Computed values

HSE06 run on perovskite potassium metatantalate, Pt incorporated on the Ta sublattice (PtTa), 1 in 7 (remark: doubtful: it includes the strain energy of another functional's geometry) finished: substitution energy E_sub = 10.94 eV
LDA run on Ca2AgCu4As3 (space group C222), Te substituting for As (4-fold site), 1 in 9 finished: DOS within ~0.4 eV of E_F = 0.301 states/eV per atom
r2SCAN run on Hf3TaMn4(110) (space group P4/mmm, no. 123), 8.7 Å film (remark: doubtful) finished: E_surf = 1.85 J/m^2
r2SCAN run on MgCu3Zn2(10-10) (space group P63/mmc, no. 194), 7.2 Å film finished: E_surf = 1.53 J/m^2
LDA+SOC run on La3YPo4 (space group Pm-3m, no. 221) (remark: doubtful: it includes the strain energy of another functional's geometry) finished: ΔE_mix vs. Fm-3m LaPo and Fm-3m YPo = 18.17 meV per atom
r2SCAN run on Ir4PbGe3 (space group Pm, no. 6) finished: avg. distance from Ge to its 6 NNs = 2.567 Å, avg. distance from Pb to its 6 NNs = 2.745 Å
r2SCAN run on LiCaAs (space group P4/nmm, no. 129) finished: atomic volume = 20.7 Å3/atom
optB88-vdW run on NbPtGe (space group P21/m, no. 11) finished: DOS within ~0.4 eV of E_F = 0.526 states/eV per atom
r2SCAN run on BaIrPdIn2 (space group P4/nmm) finished: E_f = -0.51 eV atom⁻¹
GW (G₀W₀@r2SCAN) run on Hf2S3Se (space group Pm, no. 6), nanosheet, 2 layers finished: theoretical energy gap = 2.10 eV
BLYP run on wolframite-type indium orthoniobate, Re incorporated on the Nb sublattice (ReNb), 1 in 4 finished: net magnetic moment of the simulation cell (spin only) = 2 μ_B, largest local spin magnetic moment μ_spin = 1.254 μ_B
PBEsol run on VMo4GeSi2 (space group I4/mcm), (101) surface, 8.6 Å film finished: WF = 4.40 eV
PBEsol+U run on Cu2In2SeS3 (space group C2) (remark: doubtful: it includes the strain energy of another functional's geometry) finished: ΔE_mix vs. I-42d CuInSe2 and I-42d CuInS2 = 2.699 meV per atom
PBEsol run on Ac3O4I (space group P4/mmm, no. 123), Se incorporated on the I sublattice (SeI), 1 in 4 finished: net magnetic moment of the simulation cell (spin only) = 0.995 μ_B, largest local spin magnetic moment μ_spin = 0.364 μ_B
HSE06+D3 run on YBiO2I2 (space group P4mm, no. 99), nanosheet, 3 layers finished: theoretical energy gap = 1.90 eV
HSE06 run on Ruddlesden–Popper Sr3Ti2O7 (space group I4/mmm), W substituting for Ti, 1 in 4 (remark: doubtful: the moment doesn't fit the electron count, so bands are partly filled on this k-mesh) finished: theoretical widest gap in the density of states around E_F = 2.625 eV, theoretical energy gap between occupied and unoccupied states = 0.000 eV, net magnetic moment of the simulation cell (spin only) = 1.497 μ_B, largest local spin magnetic moment μ_spin = 0.683 μ_B [lab value: undoped Sr3Ti2O7 (I4/mmm): optical gap = 3.22 eV (taken as an indirect gap, at an unstated temperature, by photocurrent spectroscopy)]
MACE-MPA-0 (machine-learned potential) run on Sn5Ge4Si7 (space group Pm, no. 6) finished: E_f = 0.12 eV atom⁻¹
r2SCAN run on SnHgS2 (space group R-3m, no. 166) finished: atomic volume = 26.5 Å3/atom
r2SCAN run on Cd7HgS7Se (space group Cm, no. 8) finished: theoretical widest gap in the density of states around E_F = 1.256 eV, theoretical energy gap between occupied and unoccupied states = 1.256 eV
LDA run on Rb2CuAuBr6 (space group I4/mmm) finished: harmonic average of the effective mass of holes over crystal directions = 0.381 m_e
r2SCAN run on Mo2Se3Te (space group C2/m, no. 12), nanosheet, 1 layer (remark: doubtful) finished: VBM depth below vacuum = 5.60 eV
r2SCAN run on fluorite-type cobalt disilicide, Ti incorporated on the Co sublattice (TiCo), 1 in 8 finished: DOS within ~0.4 eV of E_F = 0.288 states/eV per atom
LDA run on AgCu2Al2 (space group P4/mbm, no. 127) finished: DOS within ~0.2 eV of E_F = 0.270 states/eV per atom
HSE06 run on KAg2SbSe4 (space group I-42m, no. 121) finished: theoretical widest gap in the density of states around E_F = 0.955 eV, theoretical energy gap between occupied and unoccupied states = 0.825 eV
HSE06 run on LaPdGa (space group P-62m, no. 189) finished: DOS within ~0.2 eV of E_F = 0.554 states/eV per atom
r2SCAN run on Sc3RhPt3 (space group R-3, no. 148), Pd incorporated on the Rh sublattice (PdRh) (14-fold site), 1 in 4 finished: substitution energy E_sub = -0.30 eV
r2SCAN+SOC run on Sc2SnN(11-20) (space group P63/mmc, no. 194), 4.9 Å film finished: DOS within ~0.2 eV of E_F = 0.962 states/eV per atom
r2SCAN run on VCoGe(100) (space group Pnma, no. 62), 8.9 Å film finished: DOS within ~0.2 eV of E_F = 0.553 states/eV per atom
mTASK run on silicon ditelluride (SiTe2) (space group P21/c, no. 14), nanosheet, 2 layers finished: theoretical lowest direct bandgap = 2.524 eV
PBEsol+DMFT run on Fe2PtNi (space group R-3m), (11-20) surface, 5.2 Å film finished: theoretical energy gap = 0.00 eV
PBEsol run on Ti3Co2Cu (space group P4/mmm), (110) surface, 4.2 Å film finished: net magnetization = 0.00 μ_B/atom
r2SCAN+SOC run on ScPt6Al (space group P4/mmm, no. 123), Ag incorporated on the Pt sublattice (AgPt) (next to 4 Al and 8 Pt), 1 in 24 finished: DOS within ~0.4 eV of E_F = 0.522 states/eV per atom